Task: estimate the GGA-PBE result for NiPd$_{2}$Pt$_{5}$Si$_{8}$ [Pm] (+2.4% strain along the [010] axis, no transverse cell relaxation).
Answer: density of electronic states g(E) within roughly 0.4 eV on either side of the Fermi level 0.284 states/eV per atom, strain energy 5.907 meV per atom and uniaxial tensile stress (negative in compression) 5.248 GPa

Q: What does GGA-PBEsol give for ScGeSbTe$_{4}$ [F222] (I$\bar{4}$m2-ordered)?
A: The cell parameter a is 8.362 Å, the length of lattice vector b is 8.416 Å, the unit cell dimension c is 11.70 Å, the ρ is 6.047 g/cm³ and the average nearest-neighbor distance ⟨d$_{NN}$⟩ is 2.890 Å.

Q: What does GGA-PBEsol give for ordered PbHf$_{0.5}$Ti$_{0.5}$O$_{3}$ [P4/mmm] (pressurized to 10 GPa)?
A: The ΔV/V$_{0}$ is -4.777 %.

Q: What does PBE+D3(BJ) give for gamma-GaSe?
A: The frequency of the lowest Γ-point optical mode (negative values denote imaginary frequencies) is 53.56 cm⁻¹.

Task: estimate the vdW-DF-C09 result for monoclinic SnK$_{2}$Br$_{6}$ (-0.5% isotropic strain within the (001) plane).
Answer: electron band mass 0.62 mₑ

Task: estimate the PET-MAD-S 1.6 (machine-learned potential) result for Mo$_{3}$TaAs$_{4}$ [P$\bar{6}$m2] (-1% uniaxial deformation along [0001]).
Answer: strain energy 1.788 meV per atom and uniaxial tensile stress (negative in compression) -3.413 GPa

Q: What does GGA-PBE give for ordered InAg$_{2}$Cl$_{2.5}$Br$_{0.5}$ [P3m1]?
A: The theoretical smallest direct gap is 1.485 eV.

Q: What does LDA give for HfTe$_{2}$ [P$\bar{3}$m1]?
A: The atomic volume is 27.6 Å^3/atom.

Q: What does r²SCAN give for Ag6InSi [P4/mmm] (+0.5% biaxial strain in the (001) plane)?
A: The density of electronic states g(E) within roughly 0.2 eV on either side of the Fermi level is 0.282 states/eV per atom, the strain energy is -0.007 meV per atom and the avg. in-plane stress (+ = tension) is 0.380 GPa.

Q: What does LDA give for Cd6SeSTe4 [P3] (uniaxially strained by -1.2% along [1-100]) (remark: doubtful: the gap is so narrow that the bands may be inverted)?
A: The electron band mass is 0.05 mₑ.

Q: What does HSE give for Ge$_{7}$Si$_{5}$ [Cm]?
A: The theoretical smallest direct gap is 1.005 eV.

Experiment gives GaAs (F-43m) a volume of 22.59 Å³/atom (diffraction).
Task: estimate the PBE+D3(BJ) result for wurtzite GaAs [P63mc].
Answer: atomic volume 23.2 Å^3/atom